Simulation summary

DFT-LDA gives monoclinic LiAl(CN2)2 [C2/m] a calculated E_g^dir of 3.64 eV. r2SCAN+rVV10 predicts that orthorhombic PbZnVO4(OH) [P2_12_12_1] has a calculated E_g^dir of 3.13 eV. HSE06 hybrid DFT gives ilmenite-type MgSnO3 [R-3] a calculated E_g^dir of 4.51 eV. HSE06 hybrid DFT predicts that LiCaSb [P-62m] has a calculated E_g^dir of 1.52 eV and a calculated band gap with SOC of 1.33 eV. HSE06 hybrid DFT gives orthorhombic BeCO3 [Cmc2_1] a calculated E_g^dir of 6.47 eV. In experiments on WSb2O6 (P-1), the band gap is 2.42 eV (nanostructure, UV-vis absorption edge of a suspension). HSE06 hybrid DFT gives monoclinic WSb2O6 [P2_1/c] a calculated E_g^dir of 1.28 eV. HSE06 hybrid DFT gives orthorhombic Pb3(CN2)S2 [Cmc2_1] a calculated E_g^dir of 2.17 eV. HSE06 hybrid DFT gives monoclinic Si(PO4)(OH) [C2/c] a calculated E_g^dir of 7.91 eV.